First-principles data

compound	symmetry	experimental value	method	volume [Å³/atom]
Y3CTe	Cmcm	-	DFT (PBEsol)	23
tetragonal In3Te	P4/mmm	-	r2SCAN+SOC	29
tetragonal Rb2K2Mg4BiSb3	I4mm	-	PET-OMAD-S (machine-learned potential)	33
cubic Ta3NbC4	Pm-3m	-	PET-OMAD-S (machine-learned potential)	11
monoclinic CaC2N2S2	C2/c	volume 17.37 Å³/atom (diffraction)	PET-MAD-S 1.6 (machine-learned potential)	17
trigonal Ti2PtSe6	P-31m	-	rev-vdW-DF2	22
monoclinic MgSe2	C2/m	-	MACE-MPA-0 (machine-learned potential)	25
tetragonal Nb8In	I4/mmm	-	r2SCAN+rVV10	18
HfZrSnS2Se4	Cm	-	rev-vdW-DF2	24
AgCdGaTe3	Cm	-	DFT (PBEsol)	31
tetragonal In4BiSb3	I4mm	-	MACE-MPA-0 (machine-learned potential)	31
hexagonal BaPb2Br3I3	P-6	-	DFT (r2SCAN)	34